Calculated properties

According to r2SCAN meta-GGA, eulytite (bismuth orthosilicate) has a volume per atom of 14.4 Å^3/atom. As measured, it has a volume of 14.28 Å³/atom (diffraction).
At the r2SCAN meta-GGA level, beta′-molybdic oxide (element: Li) shows an average binding energy Eb of Li inserted into the lattice voids of 3.07 eV, an average lithium insertion voltage of 3.07 V, a ΔV/V0 on Li insertion of -2.9 %, a lithium uptake in atoms per formula unit of 0.12 and an energy above competing phases after full Li insertion of 9 meV atom⁻¹.
According to the study of a defect (r²SCAN+rVV10, against HSE06's band edges), H at an interstitial site (H(i)) in hexagonal MoW3Se8 in P-6m2 has a defect formation energy at mid-gap under the most favorable growth conditions of 1.66 eV.
At the r2SCAN meta-GGA level, cubic PtZrSi(1 1 0) in F-43m shows a specific surface energy of 2.15 J/m^2.
At the r2SCAN meta-GGA level, Rb2ZnBr4 in P21/m shows a hole self-trapping energy of 0.76 eV and a self-trapped hole level depth of 2.27 eV.
According to r²SCAN+rVV10, hexagonal Sc8Rb9O16 in P-6m2 has an E_f of -2.88 eV atom⁻¹.
At the HSE06 hybrid DFT level, ScSnS2Br in Pnma shows a calculated band-gap energy of 2.41 eV.
At the r2SCAN meta-GGA level, trigonal Al2HfP2Se2 in P-3m1 shows an incompressibility of 30 GPa.
At the r²SCAN+rVV10 level, hexagonal H9O17N5 in P63 shows a ρ of 1.88 g/cm3, a ΔE vs. competing phases of 26 meV atom⁻¹ and a cohesive energy (E_coh) of 3.62 eV atom⁻¹.
According to r2SCAN meta-GGA, trigonal Mn4Sr3NaO12(01-11) in P-3m1 has a specific surface energy of 0.99 J/m^2.
According to r2SCAN meta-GGA, rocksalt calcium monoselenide in Fm-3m has an E_f of -2.32 eV atom⁻¹. As measured, it has a formation enthalpy of -368.2 kJ/mol, or -1.908 eV/atom (single crystal, 298 K).
According to r2SCAN meta-GGA, trigonal Au11PdZr33C30 in P3 has an E_f of -0.85 eV atom⁻¹.
According to HSE06 hybrid DFT, cubic IrZrSb in F-43m has a calculated minimum direct band gap of 2.53 eV and a calculated band gap with SOC of 1.91 eV. Experiment gives IrZrSb (F-43m) a smallest direct gap of 1.9 eV (powder, diffuse reflectance) and an optical gap of 1.9 eV (diffuse reflectance).
According to r2SCAN meta-GGA, tetragonal Ta4ThBaSi4C2 in P4/mmm has a magnetization M of 0.00 Bohr magnetons per atom.
At the r²SCAN+D4 level, rhombohedral Lu2Cu2O3HSeS in R-3m shows a shear modulus of 37 GPa and a modulus of elasticity of 96 GPa.
At the r²SCAN+rVV10 level, rhombohedral LaTl2Sb4O12Cl(0001) in R-3 shows a specific surface energy of 0.25 J/m^2.
According to r²SCAN+rVV10, orthorhombic TaCuRb2Se4(1 1 1) in Fddd has a specific surface energy of 0.54 J/m^2.
According to optB86b-vdW, orthorhombic MoWAs4Te4 in Pmma has a volume per atom of 26.0 Å^3/atom.
At the r2SCAN meta-GGA level, rhombohedral PtRu3 in R-3m shows an E_f of 0.01 eV atom⁻¹.
At the r2SCAN meta-GGA level, the (011) surface of TiTaAl2 in Pmmn shows a specific surface energy of 2.01 J/m^2.
At the r2SCAN meta-GGA level, Ir10Be3Ga7 in P4mm shows a magnetization M of 0.00 Bohr magnetons per atom.
According to r²SCAN+U, rhombohedral Al2NiSiO6 in R3 has an incompressibility of 252 GPa.
At the r²SCAN+rVV10 level, CsLi2Sb in P-3m1 shows an incompressibility of 13 GPa.
At the HSE06 hybrid DFT level, orthorhombic gallia (Ga2O3) in Cmc21 shows an E_f of -1.90 eV atom⁻¹. In the lab, Ga2O3 (C2/m) shows a formation enthalpy of -1080 kJ/mol, or -2.24 eV/atom (298 K).
According to r2SCAN meta-GGA, trigonal Al2GaAg2C(01-15) in P-3m1 has an electron work function of 4.00 eV.
At the r2SCAN meta-GGA level, Li3VO4 in Pmn21 shows an ε_elec from r2SCAN of 3.06.
According to r2SCAN meta-GGA, rhombohedral Au7Ta6C4 in R-3m has a magnetization M of 0.00 Bohr magnetons per atom.
At the r2SCAN meta-GGA level, monoclinic NbTaC in P21/m shows an E_f of -0.64 eV atom⁻¹.
At the r2SCAN meta-GGA level, hexagonal Al2MnSi(10-12) in P63/mmc shows a specific surface energy of 1.50 J/m^2.
According to r2SCAN meta-GGA, tetragonal Co4Zr4Si7 in I4/mmm has a ρ of 6.34 g/cm3, a ΔE vs. competing phases of 11 meV atom⁻¹, a cohesive energy (E_coh) of 5.71 eV atom⁻¹ and a density of states at the Fermi level of 0.37 per eV per atom.
At the r2SCAN meta-GGA level, tetragonal CdNdAsO in P4/nmm shows a volume per atom of 20.1 Å^3/atom.
At the r2SCAN meta-GGA level, cubic VBaF7 in Pa-3 shows an E_f of -3.37 eV atom⁻¹.